Computed values

- AlScIn2N4 in Cm: PET-MAD-S 1.6 (machine-learned potential) shear modulus (VRH average) 63.19 GPa, Hill-averaged Young's modulus 166.7 GPa, ν_VRH 0.319, longitudinal acoustic velocity (polycrystalline average) 6.666 km s⁻¹, v_t (polycrystal) 3.439 km s⁻¹, Debye temperature Θ_D from the average sound velocity 476.9 K
- HfSi4C5 in P3m1: PET-OMat-S (machine-learned potential) average volume per atom 12 Å³ per atom
- cubic perovskite lead metastannate: AM05 calculated energy band gap 1.0 eV [lab value: PbSnO3 (Fd-3m): band gap 2.8 eV (powder, UV-vis diffuse reflectance)]
- Al3PAs2 in Cc: GFN1-xTB (tight binding) longitudinal acoustic velocity (polycrystalline average) 5.735 km s⁻¹, v_t (polycrystal) 3.074 km s⁻¹, Debye temperature Θ_D from the average sound velocity 367.6 K